DFT results

1. CsTiBr₃ in P6₃/mmc: DFT-PBE mean density of states in a window of roughly ±0.2 eV centred on E_F 0.551 states/eV per atom, spin polarization near E_F 86.82 %, maximum local spin moment 0.890 μ_B
2. SrAg₂Si₂ in I4/mmm, at 1 GPa: DFT-PBE computed VBM–CBM gap 0.0 eV
3. Co₄Al₃Fe in P4/mmm: rev-vdW-DF2 net magnetization 0.7 μB/atom
4. ordered GeZr₀.₅Ti₀.₅O₃ in I4mm, at 5 GPa: DFT-PBEsol unit-cell edge length a 5.398 Å, c 8.503 Å, mass per unit volume 5.098 g/cm^3, mean NN distance 1.941 Å, minimum distance from Ti to its nearest neighbors 1.738 Å, longest Ti bond length in the first coordination shell 1.738 Å
5. WS₂ in P3̄m1: PBE+D3(BJ) V/N 17 Å³/atom; vs observed: WS2 (R3m): volume 17.74 Å³/atom (diffraction)
6. Na₃As in P6₃/mmc: DFT-PBE lowest zone-center optical phonon frequency (negative if imaginary) 61.77 cm-1
7. BaLiTeF in P4/nmm: DFT (LDA) electron effective mass m* 0.48 m0
8. Hf₃SnO₈ in P4̄m2: DFT-r2SCAN V/N 11 Å³/atom
9. Ag3VO4 in C2/c, +1.5% biaxial strain in the (001) plane: DFT-PBE V/N 15 Å³/atom; vs observed: unstrained Ag3VO4 (C2/c): volume 14.55 Å³/atom (153 K, diffraction)
10. CoAuGeSi in Pmn2₁: DFT-PBEsol mean density of states in a window of roughly ±0.2 eV centred on E_F 0.380 states/eV per atom
11. ordered W₀.₅Mo₀.₅S₁.₇₅Se₀.₂₅ in P3m1: HSE06@PBE computed minimum direct band gap 1.668 eV
12. TiTaCo₂ in P4/mmm: DFT-r2SCAN mean density of states in a window of roughly ±0.2 eV centred on E_F 0.759 states/eV per atom, ⟨v_F⟩ 2.808 10⁵ m/s
13. AsF₅ in I4/m, +1.6% biaxial strain in the (001) plane, other dimensions held: PBE+D3(BJ) strain-induced change in total energy -0.816 meV atom⁻¹, mean in-plane stress σ_∥ (positive = tensile) 0.296 GPa
14. CuO₂ in Fd3̄m, -2% biaxial strain in the (001) plane: DFT-PBE V/N 12 Å³/atom; vs observed: unstrained CuO2 (Fmmm): volume 18.93 Å³/atom (diffraction)
15. Bi₂FeAlO₆ in C2/m: MACE-MPA-0 (machine-learned potential) V/N 12 Å³/atom
16. AlN: r²SCAN+D3(BJ) static ε_r 8; vs observed: static permittivity 8.9 (hexagonal, at 1 MHz)